Computed values

Task: estimate the PET-OMAD-S (machine-learned potential) result for AlGaNP in Pmm2.
Answer: mean atomic volume 15 Å^3/atom

Task: estimate the MACE-MPA-0 (machine-learned potential) result for Fe$_{2}$Ni intermetallic in C2/m (-0.5% (001) biaxial strain).
Answer: mean atomic volume 12 Å^3/atom

Task: estimate the rev-vdW-DF2 result for Ta$_{2}$W$_{2}$Mo intermetallic in Fmm2 (-1.6% [001] uniaxial strain).
Answer: mean atomic volume 16 Å^3/atom

Task: estimate the PET-OMat-S (machine-learned potential) result for hafnium titanium nickel silicide (HfTi$_{2}$NiSi$_{4}$) in Pm (-3% (010) biaxial strain).
Answer: mean atomic volume 14 Å^3/atom

Q: What does r²SCAN give for ruthenium silicide (Ru$_{2}$Si) in Pnma (-1% (100) biaxial strain)?
A: The mean atomic volume is 13 Å^3/atom.

Q: What does rigid-ion Morse (force field) give for GeSiO4 in C2?
A: The mean atomic volume is 18 Å^3/atom.

Q: What does PET-OMAD-S+D3(BJ) (machine-learned potential) give for SnSSe in Cm (+1.2% (100) biaxial strain)?
A: The mean atomic volume is 23 Å^3/atom.

Task: estimate the LDA result for ScGe$_{2}$SbSe$_{5}$ in P3m1.
Answer: mean atomic volume 23 Å^3/atom

Q: What does PBEsol give for ScAs (scandium monoarsenide) in F-43m?
A: The mean atomic volume is 28 Å^3/atom.
As measured, ScAs (Fm-3m) has a volume of 20.39 Å³/atom (diffraction).

Q: What does PBEsol give for titanium vanadium oxide (Ti$_{3}$VO$_{8}$) in Cm (-3% (001) biaxial strain)?
A: The mean atomic volume is 11 Å^3/atom.

Q: What does PBEsol give for cubic perovskite lead(II) titanate?
A: The mean atomic volume is 12 Å^3/atom.
In experiments on PbTiO3 (P4mm), the volume is 12.67 Å³/atom (158 K, diffraction).

Q: What does AM05 give for Sn$_{2}$GeSiO$_{8}$ in Cmm2 (+1% (001) biaxial strain)?
A: The mean atomic volume is 11 Å^3/atom.

Task: estimate the EAM (force field) result for Ta$_{3}$Ag intermetallic in Pm-3n.
Answer: mean atomic volume 19 Å^3/atom

Task: estimate the PBE result for Cu$_{2}$GePSb in P4mm.
Answer: mean atomic volume 20 Å^3/atom

Task: estimate the PBE result for Al5InAsSb5 in Cm.
Answer: mean atomic volume 30 Å^3/atom

Q: What does rigid-ion Morse (force field) give for barium zirconium titanium oxide (Ba$_{3}$ZrTi$_{2}$O$_{9}$) in Amm2 (-3% [100] uniaxial strain) (remark: doubtful)?
A: The mean atomic volume is 13 Å^3/atom.

Task: estimate the SevenNet-l3i5 (machine-learned potential) result for NiCoGe$_{2}$Si$_{2}$ in R-3m.
Answer: mean atomic volume 14 Å^3/atom

Task: estimate the PBEsol result for SnGe9 in Imm2.
Answer: mean atomic volume 24 Å^3/atom

Q: What does r²SCAN give for Li$_{4}$GeCO$_{6}$ in C2 (at 16 GPa)?
A: The mean atomic volume is 8 Å^3/atom.

Q: What does PBEsol give for CdSnO3 in Pca21?
A: The mean atomic volume is 12 Å^3/atom.

Q: What does PBE+D3(BJ) give for GaTlSSe in P-6m2 (-2% [1-100] uniaxial strain)?
A: The mean atomic volume is 26 Å^3/atom.

Q: What does PET-OMAD-S (machine-learned potential) give for Al$_{2}$NP in P3m1?
A: The mean atomic volume is 15 Å^3/atom.

Q: What does PBE give for cubic boron monoarsenide in F-43m?
A: The mean atomic volume is 14 Å^3/atom.
As measured, BAs (F-43m) has a volume of 13.63 Å³/atom (diffraction).

Task: estimate the SCC-DFTB (tight binding) result for 2H-metallic silver (-1% [0001] uniaxial strain).
Answer: mean atomic volume 19 Å^3/atom
Measurements on unstrained Ag (P63/mmc) find a volume of 17.81 Å³/atom (diffraction).

Task: estimate the PBEsol result for TiNbCo$_{4}$ intermetallic in F-43m.
Answer: mean atomic volume 12 Å^3/atom

Q: What does SevenNet-0+D3(BJ) (machine-learned potential) give for Na$_{3}$As (trisodium arsenide) in Fm-3m?
A: The mean atomic volume is 21 Å^3/atom.
Measurements on Na3As (P63/mmc) find a volume of 25.17 Å³/atom (diffraction).

Task: estimate the LDA result for GeSiN2O in P21.
Answer: mean atomic volume 13 Å^3/atom

Task: estimate the WC result for hafnium zirconium titanium nitride (Hf$_{2}$Zr$_{2}$TiN$_{5}$) in R-3m.
Answer: mean atomic volume 11 Å^3/atom

Task: estimate the PET-OMat-S+D3(BJ) (machine-learned potential) result for barium zirconium titanium oxide (Ba$_{2}$ZrTiO$_{6}$) in P4/mmm (+1.5% [110] uniaxial strain).
Answer: mean atomic volume 14 Å^3/atom

Task: estimate the PBEsol result for RhPt in R-3m.
Answer: mean atomic volume 14 Å^3/atom

Q: What does PBE give for indium lithium oxide (InLi$_{7}$O$_{4}$) in Pmmm?
A: The mean atomic volume is 12 Å^3/atom.

Task: estimate the PET-OMat-S (machine-learned potential) result for TiIr2PtSi4 in Pm (-1% uniaxial strain along [010]).
Answer: mean atomic volume 15 Å^3/atom